First-principles data

Ta2Zr3VN6 [P-6m2] was studied in DFT (PBEsol), where its DOS within ~0.4 eV of E_F equals 0.404 states/eV per atom, its polycrystalline shear modulus in the Voigt-Reuss-Hill approximation equals 146.1 GPa, its E_Hill equals 376.9 GPa, its C11 equals 532.9 GPa, its C12 equals 163.4 GPa and its C13 equals 181.6 GPa.
Within WC, tetragonal Ti4CuZn [P4/mmm, #123] is found to have a DOS within ~0.4 eV of E_F of 0.917 states/eV per atom.
monoclinic Sc3Co6ZnIn2 [C2/m, #12] was studied in HISS+SOC, where its DOS within ~0.4 eV of E_F equals 0.260 states/eV per atom.
Within vdW-DF2, IrPt3Si8 [Pm-3m] is found to have a DOS within ~0.4 eV of E_F of 0.254 states/eV per atom.
Within r2SCAN meta-GGA, Mg3InGe8 [R-3m] is found to have a DOS within ~0.4 eV of E_F of 0.225 states/eV per atom.
Within HSE12s, orthorhombic CaCdCu4O6 [Pmm2, #25] (biaxial ε_∥ = -3%, (100) plane) is found to have a DOS within ~0.4 eV of E_F of 0.209 states/eV per atom, a strain-induced change in total energy of 8.467 meV/atom and a mean biaxial stress (tension positive) of -3.921 GPa.
Within vdW-DF, tetragonal Ru2NiAl3 [P4/mmm, #123] is found to have a DOS within ~0.4 eV of E_F of 0.570 states/eV per atom.
Experiment gives CrAu4 (Au4X structure, I4/m) an ordered moment of 3.2 μB (for Cr, literature magnetic measurement). monoclinic CrAu4 [C2/m, #12] was studied in DFT-LDA, where its DOS within ~0.4 eV of E_F equals 0.529 states/eV per atom and its maximum local spin moment equals 3.364 μ_B.